Simulation summary

At the r²SCAN level, perovskite cesium calcium fluoride shows a mean atomic volume of 18.4 Å³ per atom. At the r2SCAN+rVV10 level, SiSeS (Ima2, #46) shows a mean atomic volume of 26.4 Å³ per atom. In experiments on Sr2Nb5O9 (P4/mmm), the volume is 12.90 Å³/atom (293 K, diffraction). At the r²SCAN level, Sr2Nb5O9 (P4/mmm) shows a mean atomic volume of 13.0 Å³ per atom. According to r²SCAN, BiScTeO6 (P-31c) has a mean atomic volume of 13.5 Å³ per atom. At the r2SCAN+rVV10 level, Mn2CrSe6 (C2/m, #12) shows a mean atomic volume of 21.3 Å³ per atom. At the r²SCAN level, Sr3Zr2O7 (I4/mmm, #139) shows a mean atomic volume of 14.9 Å³ per atom. At the r²SCAN level, ScWN3 (P2_1/m, #11) shows a mean atomic volume of 13.9 Å³ per atom. According to r²SCAN, CoNiAs (Amm2, #38) has a mean atomic volume of 12.2 Å³ per atom. At the r²SCAN level, In3TaO7 (P-1, #2) shows a mean atomic volume of 12.3 Å³ per atom. According to r2SCAN+rVV10, GeAs4Se8 (F-43m, #216) has a mean atomic volume of 25.4 Å³ per atom. Experiment gives Ho2NiB4O10 (P21/c) a volume of 9.02 Å³/atom (diffraction). According to r2SCAN+U, Ho2NiB4O10 (P21/c) has a mean atomic volume of 8.9 Å³ per atom. At the r2SCAN+U level, Zn2V3O8 (C2/m) shows a mean atomic volume of 10.6 Å³ per atom.